Simulation summary

compound	symmetry	case	experiment	method	remark	result
TaMoCuPt	Pmmm	-	-	r2SCAN meta-GGA	-	dimensionless electron–phonon coupling λel-ph 0.695; conduction-electron mean free path at 300 K 3.949 nm
Sr₂RuH₆	Fm3̄m	-	volume = 12.19 Å³/atom (diffraction)	r2SCAN+D3(BJ)-ATM	-	volume per atom 12.0 Å³ per atom
MgSn₂O₅	Cmcm	-	-	r2SCAN meta-GGA	-	computed energy band gap 2.63 eV
LiGaTe₂	I4/mcm	-	-	DFT (PBEsol)	-	E_f -0.51 eV per atom
AgCuIn₂Te₄	I4̄	under 2 GPa pressure	-	DFT (PBEsol)	-	softest optical mode frequency at q = 0 (negative if unstable) 33.66 1/cm
MnRhF6	R-3	on the lattice of CoRhF6	-	DFT (PBEsol)	-	softest optical mode frequency at q = 0 (negative if unstable) 119.0 1/cm
Zn₂SiGeSe₆	R3	+1.5% [0001] uniaxial strain	-	rVV10	without LO-TO splitting	ω_max(Γ) 319 1/cm
Li₃HF₂	C2/c	-	-	DFT-LDA	-	reciprocal of the direction-averaged inverse hole effective mass 2.247 mₑ; Hill shear modulus 53.60 GPa; polycrystalline Young's modulus (Hill) 127.2 GPa; frequency of the highest optical mode at Γ in the computed cell 1014 1/cm; LiF–LiH mixing energy (Fm3̄m endmembers as reference) 19.80 meV/atom; VRH Poisson's ratio 0.186